Simulation summary

Formula; Space group; Case; Functional; Remark; Result; lab value
Na2CdGeS4; Pmn21; -; PET-MAD-S 1.6 (machine-learned potential); -; softest optical mode frequency at q = 0 (negative if unstable) 31.00 cm⁻¹; -
CH7Ga3O; P-1, no. 2; at p = 1.5 GPa; r2SCAN+D3(BJ); without LO-TO splitting; top zone-centre optical mode 2167 cm⁻¹; -
CrCu3; Pmmn, no. 59; (001) biaxial strain, ε = -1%; PBEsol; -; "maximum first-shell Cu–neighbour separation r_max 2.629 Å; relative change in the (001) interplanar spacing 0.964 %"; -
LaGa6Al; P4/mmm, no. 123; -; PET-OMat-S (machine-learned potential); -; volume per atom 20.6 Å3/atom; -
KGdSSe; R3m; -; MACE-MPA-0 (machine-learned potential); -; "single-crystal elastic constant C44 19.73 GPa; Voigt-Reuss-Hill Poisson ratio ν_VRH 0.232; polycrystalline P-wave velocity 3.828 km/s; transverse sound velocity v_t of the polycrystalline aggregate 2.262 km/s; Debye temperature from elastic constants 244.2 K"; -
tantalum disulfide; R-3m, no. 166; at p = 4 GPa; rev-vdW-DF2; -; volume per atom 18.3 Å3/atom; TaS2 (Fmm2) at ambient pressure: volume 35.06 Å³/atom (diffraction)
C14H14I2N2OZn; P-1, no. 2; -; r2SCAN+D3(BJ)-ATM; -; volume per atom 12.5 Å3/atom; -
MgSc5Ni3Ag3; Imm2; -; r2SCAN; -; ΔH_f -0.30 eV per atom; -
TaPt3; Pm-3m, no. 221; (110) biaxial strain, ε = +1%; HSE06; -; "DOS near E_F (about ±0.2 eV) 0.904 states/eV per atom; mean magnitude of the group velocity on the Fermi surface 3.471 10⁵ m/s"; -
Ga3Se2S; P3m1, no. 156; at p = 8 GPa; HSE06+D3; -; dilatation ΔV/V -15.99 %; -
NbPtGa; P-62m, no. 189; -; PET-OMAD-S (machine-learned potential); -; "single-crystal elastic constant C44 91.25 GPa; Voigt-Reuss-Hill Poisson ratio ν_VRH 0.366; polycrystalline P-wave velocity 4.565 km/s; transverse sound velocity v_t of the polycrystalline aggregate 2.098 km/s; Debye temperature from elastic constants 281.5 K"; -
La2Ni2SnSiAs2; P4mm; +0.5% biaxial strain in the (001) plane; PBEsol+DMFT; -; computed bandgap 0.00 eV; -